Simulation summary

[rev-vdW-DF2] rocksalt lanthanum monoselenide in #225: DOS within ~0.2 eV of E_F = 0.532 states/eV per atom, Fermi-surface average of v_F = 8.047 10⁵ m/s
[vdW-DF-cx] orthorhombic HfCo5NiGe6 in #35, at 5 gigapascals: DOS within ~0.4 eV of E_F = 0.704 states/eV per atom, maximum atom-resolved spin moment = 0.004 Bohr magnetons
[LDA (VWN)] zinc monoselenide, (001) in-plane biaxial strain of +3.6%: directionally averaged hole effective mass (harmonic mean) = 0.174 m_0 [measured: unstrained ZnSe (F-43m): hole mass = 0.6 m_e (density-of-states)]
[DFT-PBEsol] monoclinic NiCu3Al3 in #8, uniaxial strain ∥ [010]: -0.75%: DOS within ~0.2 eV of E_F = 0.242 states/eV per atom, strain energy = 0.068 meV/atom, uniaxial tensile stress (negative in compression) = 0.062 GPa
[PET-OMat-S+D3(BJ) (machine-learned potential)] Cd2BeSeTe2 in P3m1: min. optical phonon freq. at Γ (imag. as negative) = 17.49 cm^-1
[DFT-r2SCAN] orthorhombic Zr3Ta3Mo2Si4 in #38, sheared by +1.2% between the [100] and [001] axes: DOS within ~0.4 eV of E_F = 0.602 states/eV per atom, strain energy = 1.076 meV/atom, shear stress σ_s = 1.720 GPa
[DFT-r2SCAN] wurtzite aluminium arsenide, (10-10) in-plane biaxial strain of +2.4%: calculated minimum direct energy gap = 2.100 eV [measured: unstrained AlAs (zinc blende, F-43m): smallest direct gap = 2.9 eV (photoresponse of surface barrier contact)]
[PET-MAD-S 1.6 (machine-learned potential)] tetragonal ordered Si0.5Ge0.5O2 in #109, uniaxial strain ∥ [001]: -2%: volume per atom = 8 Å^3/atom
[DFT-PBE] trigonal Pt2Al3 in #164: ΔH_f = -1.0 eV/atom [measured: formation enthalpy = -0.9846 eV/atom (quoted from the de Boer and Pretorius compilations)]
[DFT-PBEsol] tetragonal BaPbZr2O6 in #123: unit-cell edge length a = 4.168 Å, length of lattice vector c = 8.330 Å, D_calc = 7.149 g/cc, ⟨d_NN⟩ = 2.251 Å, shortest O nearest-neighbour distance = 2.061 Å, d_max from O to its first coordination shell = 2.104 Å
[rev-vdW-DF2] NbWS3Se in P3m1: ΔH_f = -1.0 eV/atom
[DFT-PBEsol] rhombohedral AgBiSeTe in #160, (11-20) in-plane biaxial strain of +2.4%: directionally averaged hole effective mass (harmonic mean) = 0.271 m_0, strain energy = 2.774 meV/atom, average in-plane stress (σ_xx + σ_yy)/2 (tensile > 0) = 0.644 GPa